Computed values

According to MACE-MPA-0+D3(BJ) (machine-learned potential), monoclinic In3Ga3S2Te4 in #8 has a lowest optical phonon at the zone centre (negative if imaginary) of 35.06 cm⁻¹.
At the PBEsol+DMFT level, tetragonal CoNi2Hg in #123 shows a largest lasting moment of a d shell in the paramagnet of 1.540 μB and a largest instantaneous moment of a d shell of 1.828 μB.
According to SevenNet-l3i5 (machine-learned potential), rhombohedral Sn3CuPd2 in #167 has a shear modulus (Hill average) of 14.04 GPa, a Young's modulus (Hill average) of 40.06 GPa, an elastic constant C11 of 104.6 GPa, an elastic constant C12 of 96.96 GPa, an elastic constant C13 of 70.27 GPa and an elastic constant C33 of 130.4 GPa.
According to HSE, Mn6C in P-31m (remark: without LO-TO splitting) has a top optical phonon of 747 cm⁻¹.
According to SG4, trigonal Hf4SnSe6Te4 in #156 has a density of states within about 0.4 eV of the Fermi level of 0.226 states/eV per atom.
According to BEEF-vdW, rhombohedral RbCN in #160 (with the lattice vectors of KCN) has a mean electron mass of 0.89 electron masses.
According to HSE, triclinic Sn4Ge4SeSTe6 in #2 (under biaxial strain of +2.4% in the (001) plane, other dimensions fixed) has a calculated smallest direct gap of 0.490 eV.
According to r²SCAN, rhombohedral Ti2RuCoSb2 in #160 (with the lattice vectors of Ti2FeCoSb2) has a mean distance to the nearest neighbour of 2.517 Å and a mean distance from the Ru site to its 8 nearest neighbours of 2.604 Å.
According to GGA-PBEsol, scheelite-type calcium molybdenum oxide ((100) plane strained biaxially by -0.8%) has a volume of 12.7 Å³ per atom. When unstrained CaMoO4 (I41/a) is measured, the volume is 12.99 Å³/atom (298 K, diffraction).
According to r²SCAN, orthorhombic TaRh5 in #65 (under biaxial strain of +1% in the (010) plane, other dimensions fixed) has a density of states within about 0.2 eV of the Fermi level of 0.761 states/eV per atom and a mean in-plane stress, positive in tension of 5.901 GPa.
According to MACE-MPA-0 (machine-learned potential), tetragonal CdHgSe2 in #123 has a bulk modulus of 53 GPa.
According to HSE, cubic neptunium dihydride in #225 (under biaxial strain of +2.4% in the (001) plane, other dimensions fixed) (remark: not the ground state; doubtful: the cells may be in different spin or electronic states, so their differences needn't come from the stated change) has an energy relative to the unstrained cell of 0.772 meV/atom and a mean in-plane stress, positive in tension of 2.994 GPa.